At the HSE level, GaP (gallium phosphide) (R-3m) shows a calculated largest energy gap near the Fermi level of 1.413 eV and a calculated HOMO-LUMO energy gap ΔEHL of 1.413 eV. As measured, GaP (F-43m) has a band gap of 2.24 eV (300 K).
At the PBE+D3(BJ) level, Mo4S3Se2Te3 (Cm) shows a calculated largest energy gap near the Fermi level of 0.615 eV and a calculated HOMO-LUMO energy gap ΔEHL of 0.615 eV.
At the r²SCAN level, Pt substituting for Ag (Pt_Ag) in Y2CoAgSb2 (R3m) (25% Pt substitution) shows a calculated largest energy gap near the Fermi level of 0.580 eV and a calculated HOMO-LUMO energy gap ΔEHL of 0.000 eV.
At the r²SCAN+rVV10 level, Ba substituting for K (Ba_K) in KRb2Au3Sb2 (R-3m) (sublattice concentration 1/4) shows a calculated largest energy gap near the Fermi level of 0.938 eV and a calculated HOMO-LUMO energy gap ΔEHL of 0.000 eV.
At the HSE06@PBE level, a neutral Si-on-Ge antisite (Si_Ge) in Mg2GeSiN4 (Pc) (32 atoms/cell) shows a calculated largest energy gap near the Fermi level of 5.036 eV and a calculated HOMO-LUMO energy gap ΔEHL of 5.036 eV.
At the optB88-vdW level, Hf2PtNiGe2 (P-4m2) shows a calculated largest energy gap near the Fermi level of 0.251 eV and a calculated HOMO-LUMO energy gap ΔEHL of 0.251 eV.
According to HSE, Cu substituting for Zn (Cu_Zn) in Mg3ZnO4 (P2/m) (sublattice concentration 1/4) (remark: doubtful) has a calculated largest energy gap near the Fermi level of 3.128 eV.
At the r²SCAN+D3(BJ)-ATM level, a neutral As-on-P antisite (As_P) in InGaPAs (Pmm2) (32 atoms/cell) shows a calculated largest energy gap near the Fermi level of 0.714 eV and a calculated HOMO-LUMO energy gap ΔEHL of 0.714 eV.
According to revPBE+D3, a neutral vacant Te site (Va_Te) in BiSbSe2Te (R3m) (35 atoms/cell) has a calculated largest energy gap near the Fermi level of 0.447 eV and a calculated HOMO-LUMO energy gap ΔEHL of 0.447 eV. As measured, undoped BiSbSe2Te (alloy, R-3m) has a band gap of 0.16 eV (300 K, onset of infrared transmittance).
According to GGA-PBEsol, Zr substituting for In (site 1 of 2) in defect chalcopyrite HgIn2Te4 (I-4) (10% Zr) has a calculated largest energy gap near the Fermi level of 0.626 eV and a calculated HOMO-LUMO energy gap ΔEHL of 0.000 eV. When undoped HgIn2Te4 (defect chalcopyrite (uncertain), I-4) is measured, the band gap is 0.86 eV (298 K).
At the GGA-PBEsol level, a substitutional zinc impurity at the boron site in B2Te5 (I4/m) (dopant: Zn, 6.25%) (remark: doubtful: the k-points may have missed a band edge, or a crossing of bands) shows a calculated largest energy gap near the Fermi level of 0.875 eV.
At the LDA level, Zr2PdNiSn2 (R3m) shows a calculated largest energy gap near the Fermi level of 0.437 eV and a calculated HOMO-LUMO energy gap ΔEHL of 0.437 eV.